Computed values

formula  space group  case  theory  remark  result  experiment
PdSrSe  I4_1md  fixed SrPdTe cell  HSE06  -  computed direct gap E_g,dir 0.556 eV  -
N  P6_3/mmc  P = 1 GPa  DD-PBE0  -  computed direct gap E_g,dir 13.64 eV; optical transition energy (median) 18.86 eV  N2 (Pa-3): optical gap = 8.5 eV (film, 6 K, VUV absorption)
wurtz-kesterite ZnAg2SiS4  -  uniaxial strain ε = +1.5% along [010]  HSE06  -  computed direct gap E_g,dir 3.086 eV; harmonic mean of the directional hole effective masses 0.866 m0; elastic strain energy 1.052 meV atom⁻¹; tension-positive uniaxial stress 0.910 GPa  unstrained ZnAg2SiS4 (Pc): optical gap = 3.28 eV
Tl3SeO4F  I4/mcm  fixed K3SeO4F cell  WC  -  computed direct gap E_g,dir 2.626 eV  -
Hg7O3Cl2  Pbcm  -  HSE06  -  computed direct gap E_g,dir 1.916 eV  -
ZnAs2Te  R3m  (0001) plane strained biaxially by -0.5%  LC-ωPBE  -  computed direct gap E_g,dir 4.744 eV  -
As2S2Se  R-3m  -  HSE06+D3  -  computed direct gap E_g,dir 1.460 eV; harmonic mean of the directional hole effective masses 0.544 m0  -
L21 Ru2TiSi  -  uniaxial strain ε = +1% along [110]  LAK  -  computed direct gap E_g,dir 0.745 eV  -
ZrAs2O6F2  P-3m1  -  HSE06+D3  -  computed direct gap E_g,dir 5.874 eV  -
C28H20F4N6  P2_1/m  P = 1.5 GPa  HSE06+D3(BJ)  doubtful: the cell isn't fully relaxed  computed direct gap E_g,dir 0.245 eV  C28H20F4N6 (P21/m) at ambient pressure: optical gap = 0.81 eV (optical charge-transfer band)
Ge2Sn3ZnO6  P4mm  -  evGW@r²SCAN  -  computed direct gap E_g,dir 1.913 eV  -
CuBS2  I-42d  +1.12% [110]/[001] shear strain  r²SCAN  -  computed direct gap E_g,dir 1.962 eV  CuBS2 (I-42d): optical gap = 3.61 eV (at an unstated temperature, by diffuse reflectance, on a powder)